First-principles data

According to r²SCAN+U, monoclinic Ni3Fe9O16 (space group P2) has a volume of 10.5 A^3/atom. At the r²SCAN level, triclinic Cs2Li2TiO4 (space group P-1) shows a volume of 17.1 A^3/atom. At the r²SCAN level, tetragonal Ni4AlAs2 (space group P42/mnm) shows a volume of 13.3 A^3/atom. According to r²SCAN, Nb6Co16Si7 (space group Fm-3m) has a volume of 12.0 A^3/atom. According to r²SCAN, trigonal CaGdZn2Ge2 (space group P-3m1) has a volume of 21.2 A^3/atom. At the r²SCAN+D4 level, monoclinic C2H6O2Se (space group C2/c) shows a volume of 9.7 A^3/atom. Experimentally, it has a volume of 10.22 Å³/atom (243 K, diffraction). According to r²SCAN+rVV10, TlCuTe (space group P4/nmm) has a volume of 25.9 A^3/atom. At the r²SCAN+rVV10 level, Cs2NaTcBr6 (space group Fm-3m) shows a volume of 31.7 A^3/atom. According to r²SCAN, monoclinic SrBi2F8 (space group C2/m) has a volume of 14.3 A^3/atom. According to r²SCAN+rVV10, RbMo2Br7 (space group C2) has a volume of 28.7 A^3/atom. At the r²SCAN+rVV10 level, tetragonal Tl2O (space group P42/nmc) shows a volume of 24.8 A^3/atom. When Tl2O (R-3m) is measured, the volume is 22.51 Å³/atom (diffraction). At the r²SCAN level, cubic LuTaTc2 (space group Fm-3m) shows a volume of 17.0 A^3/atom.